Calculated properties

At the r2SCAN meta-GGA level, Hf2Ta2Rh intermetallic [I4/mmm, tetragonal] shows a cell volume per atom of 18.3 Å³/atom.
According to r²SCAN+rVV10, Ag2CdGeTe2S2 [C2] has a cell volume per atom of 26.6 Å³/atom.
According to r²SCAN+rVV10, NiZnGa intermetallic [I4/mmm, tetragonal] has a cell volume per atom of 13.2 Å³/atom.
According to r²SCAN+rVV10, CrB-type HfPt has a cell volume per atom of 18.4 Å³/atom. Measurements on HfPt (Pm-3m) find a volume of 16.85 Å³/atom (diffraction).
According to r²SCAN+rVV10, Sr2MgSb2 (strontium magnesium antimonide) [Cmc21, orthorhombic] has a cell volume per atom of 33.7 Å³/atom.
At the r²SCAN+rVV10 level, Al2Te2Se [Imm2, orthorhombic] shows a cell volume per atom of 29.8 Å³/atom.
According to r2SCAN meta-GGA, Sc2TaN3 (scandium tantalum nitride) [Pnma, orthorhombic] has a cell volume per atom of 10.9 Å³/atom.
At the r2SCAN meta-GGA level, NpCo2Ge2 (neptunium cobalt germanide) [I4/mmm, tetragonal] shows a cell volume per atom of 16.2 Å³/atom.
At the optB86b-vdW level, SbTeSe3 [P21/m] shows a cell volume per atom of 29.7 Å³/atom.
According to r2SCAN meta-GGA, Zn3BeSe4 [P-43m] has a cell volume per atom of 21.3 Å³/atom.
At the r²SCAN+rVV10 level, Ag2SiTe3 [Imm2, orthorhombic] shows a cell volume per atom of 30.0 Å³/atom.
According to DFT-LDA, Sc4BiS2 (scandium bismuth sulfide) [Pnma, orthorhombic] has a cell volume per atom of 19.5 Å³/atom.
According to r²SCAN+rVV10, AgIn16Ge16Te47 [P1] has a cell volume per atom of 31.6 Å³/atom.
At the r²SCAN+rVV10 level, Mg2SnGeN4 [Pmn21, orthorhombic] shows a cell volume per atom of 12.7 Å³/atom.
According to r2SCAN meta-GGA, BeP2 [C2/c] has a cell volume per atom of 15.8 Å³/atom.
At the DFT (PBEsol) level, Zr4Co2In5 [P2/m] shows a cell volume per atom of 19.7 Å³/atom.
At the r2SCAN meta-GGA level, L1₁-ordered PtCu shows a cell volume per atom of 13.6 Å³/atom.
At the r2SCAN meta-GGA level, magnesium tantalate [P42/mnm, tetragonal] (spin-restricted) shows a cell volume per atom of 11.4 Å³/atom. Experiment gives MgTa2O6 (P42/mnm) a volume of 11.38 Å³/atom (diffraction).
At the r2SCAN meta-GGA level, Mn5As4 (manganese arsenide) [Cmc21, orthorhombic] shows a cell volume per atom of 17.3 Å³/atom.
At the r2SCAN meta-GGA level, Ba2WO3F4 [Cc, monoclinic] shows a cell volume per atom of 15.7 Å³/atom. In the lab, Ba2WO3F4 (Cc) shows a volume of 15.59 Å³/atom (diffraction).
According to r2SCAN meta-GGA, MgCdTi2O6 (magnesium cadmium titanium oxide) [R3, rhombohedral] has a cell volume per atom of 11.0 Å³/atom.
According to r2SCAN meta-GGA, Zr2V2C3 (zirconium vanadium carbide) [Pm, monoclinic] has a cell volume per atom of 12.3 Å³/atom.
According to r2SCAN meta-GGA, wollastonite-1A (calcium metasilicate) has a cell volume per atom of 13.2 Å³/atom. When it is measured, the volume is 13.36 Å³/atom (diffraction).
At the r2SCAN meta-GGA level, AuGe15Te8Se8 [P1, triclinic] shows a cell volume per atom of 26.3 Å³/atom.
At the r²SCAN+rVV10 level, Rh2InSi (rhodium indium silicide) [P4/mmm, tetragonal] shows a cell volume per atom of 14.5 Å³/atom.
At the r²SCAN+rVV10 level, KLiBi2S4 (potassium lithium bismuth sulfide) [Cmcm, orthorhombic] shows a cell volume per atom of 24.5 Å³/atom.
According to r²SCAN+rVV10, KNa3Al4S6 (potassium sodium aluminum sulfide) [C2/m, monoclinic] has a cell volume per atom of 21.7 Å³/atom.
According to r2SCAN meta-GGA, MnRu6Al5 intermetallic [Cmmm, orthorhombic] has a cell volume per atom of 13.2 Å³/atom.
At the HSEsol level, Tl23Mg4AuCl32 (thallium magnesium gold chloride) [Cmmm, orthorhombic] shows a cell volume per atom of 32.7 Å³/atom.
According to r2SCAN meta-GGA, Hf3N2 [C2/m] has a cell volume per atom of 13.9 Å³/atom.
According to r²SCAN+rVV10, SrPdBi2 [P4/nmm] has a cell volume per atom of 28.2 Å³/atom.
At the r2SCAN meta-GGA level, Sc3Bi2S [Immm] shows a cell volume per atom of 23.9 Å³/atom.